TiPo (space group P63/mmc, hexagonal), (10-10)-oriented surface, 12.9 Å thick; DFT-PBEsol; calculated E_g 0.00 eV
FrAuI2Cl (space group I4/mmm, tetragonal), (100)-oriented surface, 12.2 Å thick; DFT-PBEsol; valence band maximum below the vacuum level 5.81 eV
LaScNiS3 (space group P21/m, monoclinic), point defect Se_S (4-fold site), on 1 of 12 sublattice sites; mBEEF; calculated energy separation between the highest filled and lowest empty states 0.000 eV
Ba4Mg4SiGe3 (space group Pm); MACE-MPA-0 (machine-learned potential); speed of sound (shear waves, polycrystal) 2.042 km s⁻¹; Debye temperature from elastic constants 220.9 K
Rh3Sn (space group I4/mmm, tetragonal), (100)-oriented surface, 4.0 Å thick; DFT-PBEsol; density of states within about 0.2 eV of the Fermi energy 1.606 states/eV per atom
Co4NiSi10 (space group I4/mmm, tetragonal), point defect Mn_Co (site 1 of 2), 25% Mn doping; PBEsol+DMFT; highest long-lived on-site d-electron moment in the paramagnetic (PM) phase 1.703 Bohr magnetons; largest instantaneous d-shell magnetic moment 2.327 Bohr magnetons
Zr2N2S (space group P-3m1, trigonal); DFT-r2SCAN; calculated E_g 0.89 eV; vs experiment: Zr2N2S (P63/mmc): optical gap = 2.9 eV (film, nanostructure, 99 nm, ellipsometry)
CsRbBr2F2 (space group I4mm, tetragonal), point defect Ba_Rb, on 1 of 5 sublattice sites; mBEEF; calculated largest energy gap near the Fermi level 1.316 eV; calculated energy separation between the highest filled and lowest empty states 1.316 eV